Computed values

| compound | space group | method | remark | heat of formation [eV per atom] | measured |
|---|---|---|---|---|---|
| Pb4GeS5 | I4 | PET-MAD-S 1.6 (machine-learned potential) | - | -0.59 | - |
| Sc6IrCo5 | Cmmm | DFT-PBEsol | - | -0.47 | - |
| FePt3 | P4/mmm | OFR2 | not the ground state | -0.15 | FePt3 (Pm-3m): formation enthalpy = -82.6 kJ/mol (give or take 0.024) |
| GaAl4As4Sb | Imm2 | DFT-HSE06 | - | -0.53 | - |
| CaIrCoSi2 | C2 | DFT-r2SCAN | - | -0.79 | - |
| Ca2Ni6GaC | R-3m | DFT-PBEsol | - | -0.27 | - |
| C6H10BrNPbS2 | P-1 | rVV10 | - | -0.25 | - |
| PtCu15 | P-6m2 | SevenNet-0 (machine-learned potential) | - | -0.03 | - |
| C10H8ClP3 | P-1 | DFT (LDA) | doubtful: it includes the strain energy of another functional's geometry | 0.10 | - |
| Sc2TlInSe4 | P2/m | PET-MAD-S 1.6 (machine-learned potential) | - | -1.43 | - |
| Ag2InBiI6 | R3 | mBEEF | doubtful: it includes the strain energy of another functional's geometry | -0.47 | - |
| AsSb2Te4 | R-3m | BEEF-vdW | - | -0.01 | - |
| Sc6In2BN | P4/mmm | DFT-HSE06 | doubtful: it includes the strain energy of another functional's geometry | -0.91 | - |
| Ca2MnBiO6 | C2/m | DFT-r2SCAN | - | -2.26 | - |
| LuAu2 | P6/mmm | rev-vdW-DF2 | doubtful: it includes the strain energy of another functional's geometry | -0.70 | - |
| Ta4Ru3 | P6/mmm | DFT-HSE06 | doubtful: it includes the strain energy of another functional's geometry | -0.22 | - |
| CrS | P6_3/mmc | DFT-r2SCAN | not the ground state; doubtful | -0.85 | CrS (phase not stated): formation enthalpy = -155.7 kJ/mol (298 K) |
| Ta3Mo4 | I4/mmm | DFT-r2SCAN | - | -0.20 | - |
| Lu2NBi | P4/nmm | DFT-HSE06 | - | -1.38 | - |
| Cd2SnGeSb4 | Ama2 | MACE-MPA-0 (machine-learned potential) | - | 0.02 | - |
| Zr2PtCo3Si4 | P-4m2 | DFT-r2SCAN | - | -0.80 | - |
| MnNi6Zn | P-6m2 | DFT-PBEsol | - | -0.09 | - |
| FeCo2Ni9 | P4/mmm | DFT-PBEsol | - | -0.01 | - |
| In5AlAs3Sb3 | Amm2 | BEEF-vdW | - | 0.03 | - |
| CaPt2Al | P4/mmm | RPA@r²SCAN | - | -0.90 | - |
| SnPd3Te2Se6 | P1 | DFT-PBEsol | - | -0.34 | - |
| BaCdO2 | P4/mmm | DFT-r2SCAN | - | -1.78 | - |
| CoB2 | Pmmn | DFT-r2SCAN | - | -0.05 | - |
| NbCr5 | Cmmm | DFT-PBEsol | - | 0.08 | - |
| Hf6CuAuAl4 | I4/mmm | r²SCAN+rVV10 | - | -0.36 | - |
| KBiSeTe | R3m | RPA@r²SCAN | - | -0.78 | - |
| Pb3Hg2Te5 | R-3m | DFT-PBEsol | - | -0.23 | - |